{"formula": "Ga3P2As", "sg": "P3m1", "xc": "GGA-PBE", "volume [Å³ per atom]": 22.2}
{"formula": "antifluorite rubidium sulfide", "xc": "r²SCAN", "volume [Å³ per atom]": 39.2, "experiment": "volume 37.31 Å³/atom (diffraction)"}
{"formula": "ordered ZrS0.5Se0.5Te", "sg": "P3m1", "case": "-2% uniaxial strain along [1-100]", "xc": "PBE+D3(BJ)", "volume [Å³ per atom]": 26.0}
{"formula": "GdGeNi2", "sg": "P63/mmc", "xc": "PBE+U", "volume [Å³ per atom]": 15.8}
{"formula": "K2PbSiTe4", "sg": "C2/m", "case": "+0.75% biaxial strain in the (001) plane", "xc": "GGA-PBE", "volume [Å³ per atom]": 34.6}
{"formula": "Li3Al2", "sg": "R-3m", "xc": "GGA-PBE", "volume [Å³ per atom]": 16.1}
{"formula": "ordered In0.75Al0.25P", "sg": "P-43m", "xc": "r²SCAN+D3(BJ)-ATM", "volume [Å³ per atom]": 24.1}
{"formula": "ReW", "sg": "Cmmm", "case": "+2% biaxial strain in the (100) plane", "xc": "r²SCAN", "volume [Å³ per atom]": 15.6}
{"formula": "HfRe3VZr", "sg": "P63mc", "case": "+1.5% biaxial strain in the (0001) plane", "xc": "GGA-PBEsol", "volume [Å³ per atom]": 17.0}
{"formula": "RbGeI3", "sg": "Pm-3m", "case": "at 0.5 GPa", "xc": "GGA-PBE", "volume [Å³ per atom]": 41.8, "experiment": "RbGeI3 (Pm-3m) at ambient pressure: volume 43.07 Å³/atom (diffraction)"}
{"formula": "Sn2Ge3Te5", "sg": "C2/m", "case": "+1% biaxial strain in the (001) plane", "xc": "MACE-MPA-0 (machine-learned potential)", "volume [Å³ per atom]": 29.6}
{"formula": "NbAs", "sg": "Fm-3m", "xc": "r²SCAN", "volume [Å³ per atom]": 18.1, "experiment": "NbAs (I41md): volume 17.39 Å³/atom (diffraction)"}
{"formula": "B2CrTa2", "sg": "P4/mbm", "xc": "GGA-PBE", "volume [Å³ per atom]": 11.4}
{"formula": "tungsten", "sg": "Im-3m", "xc": "PW91", "volume [Å³ per atom]": 16.2, "experiment": "volume 15.85 Å³/atom (diffraction)"}
{"formula": "ordered Sc0.625In0.25Ga0.125N", "sg": "Cm", "case": "+0.75% uniaxial strain along [100]", "xc": "PET-OMAD-S+D3(BJ) (machine-learned potential)", "volume [Å³ per atom]": 11.1}
{"formula": "BiLi2NbS6", "sg": "R3", "xc": "GGA-PBE", "volume [Å³ per atom]": 21.2}
{"formula": "strontium aluminum tantalate", "sg": "P4/mmm", "case": "+0.5% uniaxial strain along [100]", "xc": "PET-MAD-S 1.6 (machine-learned potential)", "volume [Å³ per atom]": 12.0}
{"formula": "paratellurite (tellurium dioxide)", "xc": "SevenNet-l3i5 (machine-learned potential)", "volume [Å³ per atom]": 15.7, "experiment": "volume 14.66 Å³/atom (diffraction)"}
{"formula": "Ag2BiS4Sb", "sg": "C2/m", "xc": "PET-OMat-S+D3(BJ) (machine-learned potential)", "volume [Å³ per atom]": 21.0}
{"formula": "Se2SiTi", "sg": "Pmm2", "xc": "LDA", "volume [Å³ per atom]": 19.1}
{"formula": "L12 FeNi3", "case": "at 5 GPa", "xc": "MACE-MPA-0 (machine-learned potential)", "volume [Å³ per atom]": 10.9, "experiment": "FeNi3 (Pm-3m) at ambient pressure: volume 11.14 Å³/atom (diffraction)"}
{"formula": "MoN2V", "sg": "P-6m2", "case": "+0.5% uniaxial strain along [11-20]", "xc": "MACE-MPA-0 (machine-learned potential)", "volume [Å³ per atom]": 9.4}
{"formula": "KLiN2Sn", "sg": "P-4m2", "case": "+1% biaxial strain in the (100) plane", "xc": "GGA-PBEsol", "volume [Å³ per atom]": 17.3}
{"formula": "CHfNbSi", "sg": "R3m", "xc": "GGA-PBE", "volume [Å³ per atom]": 14.9}